Computed values

As measured, KZn4P3 (R-3m) has a volume of 20.19 Å³/atom (200 K, diffraction).
Q: What does PBEsol give for rhombohedral KZn₄P₃ (space group R3̄m)?
A: The atomic volume is 19.4 Å³ per atom.

Task: estimate the r2SCAN-L result for tetragonal RhZn₈ (space group I4/mmm).
Answer: average DOS within approximately ±0.2 eV of the Fermi level 0.260 states/eV per atom

Task: estimate the vdW-DF2 result for the (100) face of tetragonal SrCaTi₂O₆ (space group I4̄2m) (slab thickness = 10.8 Å).
Answer: computed band-gap energy 2.57 eV

Task: estimate the HSE06 result for nickel incorporated on the manganese sublattice (Ni_Mn) (site 1 of 2) in monoclinic YScMn₂CSi₂ (space group Cm) (substitution level 1/8) (remark: doubtful: it includes the strain energy of another functional's geometry).
Answer: energy of substitution -1.04 eV

Q: What does PBEsol give for iridium incorporated on the silver sublattice (Ir_Ag) in CuAl2-type AgIn₂ (substitution level 1/8)?
A: The energy of substitution is -0.31 eV.

Q: What does PBEsol give for the (112̄0) face of rhombohedral Ca₂LaAg₂Ge₂ (space group R3̄m) (slab thickness = 4.6 Å)?
A: The specific surface energy is 0.80 J/m2.

Q: What does rVV10 give for a thin (100)-oriented layer of Pb₂SnS₃ (~8 Å thick ({110} of the parent cubic lattice), outermost Pb replaced by Zn)?
A: The ionization potential (IP) is 5.10 eV.

Q: What does vdW-DF-cx give for Ge substituting for Te in wurtzite MgTe (space group P63mc) (1 in 18)?
A: The total spin magnetic moment of the cell is 1.998 Bohr magnetons and the largest local spin magnetic moment μ_spin is 0.528 Bohr magnetons.

Task: estimate the PBEsol result for neutral antisite germanium on the niobium sublattice (Ge_Nb) in rhombohedral Nb₂Mn₃Ge (space group R3̄m) (24-atom supercell).
Answer: average DOS within approximately ±0.4 eV of the Fermi level 1.059 states/eV per atom, spin polarization ratio near the Fermi energy 40.81 % and largest local spin magnetic moment μ_spin 1.039 Bohr magnetons

Task: estimate the PBEsol result for copper incorporated on the arsenic sublattice (Cu_As) in orthorhombic Ag₃AsS₄ (space group Pmn2₁) (substitution level 1/4).
Answer: energy of substitution 1.48 eV

Task: estimate the r2SCAN+rVV10 result for rhombohedral Co₃Cu₄ (space group R3m).
Answer: computed band-gap energy 0.00 eV

Task: estimate the v2-sregTM result for the (101̄0) face of rhombohedral V₃Mo₃Sb₂ (space group R32) (slab thickness = 10.1 Å).
Answer: average DOS within approximately ±0.2 eV of the Fermi level 0.843 states/eV per atom

Task: estimate the SG4 result for Ni substituting for Pt (4-fold site) in Ca2Pt3AlSi4 (space group C222) (1 in 9).
Answer: average DOS within approximately ±0.4 eV of the Fermi level 0.369 states/eV per atom

Task: estimate the PBEsol result for ilmenite-type ZnSiO₃ (space group R3̄).
Answer: C44 26.90 GPa and Poisson's ratio (Hill) 0.351

Task: estimate the LAK result for a neutral tellurium monovacancy (V_Te) (site 3 of 6) in monoclinic ordered Sn₀.₁₂₅Ge₀.₈₇₅Te (space group Pm) (32 atoms per supercell, pure elements as reference) (remark: doubtful: it includes the strain energy of another functional's geometry).
Answer: energy of formation 1.40 eV

Task: estimate the r2SCAN+D3(BJ) result for a neutral W vacancy (next to 2 S and 4 Se) in WSSe (space group Pm) (24-atom cell).
Answer: computed energy gap between occupied and unoccupied states 0.084 eV

Task: estimate the HSE06 result for the (11-20) surface of BaTiF6 (space group R-3m) (3.7 Å film).
Answer: ionization potential (IP) 10.49 eV

Task: estimate the PBEsol result for orthorhombic HfTaGe (space group Pnma).
Answer: formation energy -0.63 eV per atom

Task: estimate the Stillinger-Weber (force field) result for monoclinic Cd₃Zn₂SeTe₄ (space group Cm).
Answer: atomic volume 30.4 Å³ per atom

Task: estimate the HISS result for the (100) face of tetragonal Ba₂InO₃Cl (space group P4/nmm) (slab thickness = 10.5 Å).
Answer: computed band-gap energy 3.46 eV

Q: What does r2SCAN give for the neutral nitrogen interstitial (Nᵢ) in tetragonal Au₅Ag (space group P4/mmm) (24-atom supercell)?
A: The max. displacement of host atoms is 0.167 angstrom.

Task: estimate the r2SCAN result for orthorhombic ScSeCl (space group Pmmn) (remark: doubtful).
Answer: directionally averaged hole effective mass (harmonic mean) 0.570 m_0

Q: What does HSE06 give for monoclinic Pd₅In₆ (space group C2/m)?
A: The average DOS within approximately ±0.4 eV of the Fermi level is 0.278 states/eV per atom.

Q: What does HSE06 give for the (110) surface of Au3Ag2 (space group P4/m) (4.5 Å film)?
A: The work function Φ is 4.55 eV.

Task: estimate the r2SCAN-L result for PdAl3 (space group Pnma) (remark: doubtful: it includes the strain energy of another functional's geometry).
Answer: formation energy -0.43 eV per atom

Q: What does r2SCAN give for the (110) surface of Pb4Se3Te (space group P4/mmm) (9.3 Å film)?
A: The computed band-gap energy is 0.83 eV.

Task: estimate the HISS+SOC result for the (010) face of orthorhombic In₂GaAl₂As₅ (space group Imm2) (slab thickness = 6.2 Å).
Answer: computed band-gap energy 0.97 eV

Q: What does PBEsol+SOC give for copper incorporated on the magnesium sublattice (Cu_Mg) in tetragonal Mg₂HgZnSe₄ (space group I4̄2m) (substitution level 1/8) (remark: doubtful)?
A: The total spin magnetic moment of the cell is 0.049 Bohr magnetons and the largest local spin magnetic moment μ_spin is 0.016 Bohr magnetons.

As measured, undoped Bi2CuO4 (P4/ncc) has a band gap of 1.7 eV.
Q: What does HSE06 give for Se substituting for O in Bi2CuO4 (space group P4/ncc) (1 in 16) (remark: not the ground state)?
A: The computed largest spacing between adjacent energy levels near the Fermi level is 2.062 eV, the computed energy gap between occupied and unoccupied states is 2.062 eV, the total spin magnetic moment of the cell is 4 Bohr magnetons and the largest local spin magnetic moment μ_spin is 0.717 Bohr magnetons.

Q: What does r2SCAN+SOC give for Ir2Si (space group Fm-3m) (remark: doubtful: it includes the strain energy of another functional's geometry)?
A: The formation energy is -0.51 eV per atom.

Q: What does PBEsol+D3 give for tetragonal Cs₅AgBr₄ (space group I4/mmm)?
A: The directionally averaged hole effective mass (harmonic mean) is 0.620 m_0.

Q: What does HSE06 give for In substituting for Sr (6-fold site) in Sr3SiO5 (space group P4/ncc) (1 in 12)?
A: The lattice constant a is 7.033 angstrom, the lattice parameter c is 10.71 angstrom, the average distance from the dopant site to its 6 nearest neighbors is 2.595 angstrom and the volume change per atom is -0.395 %.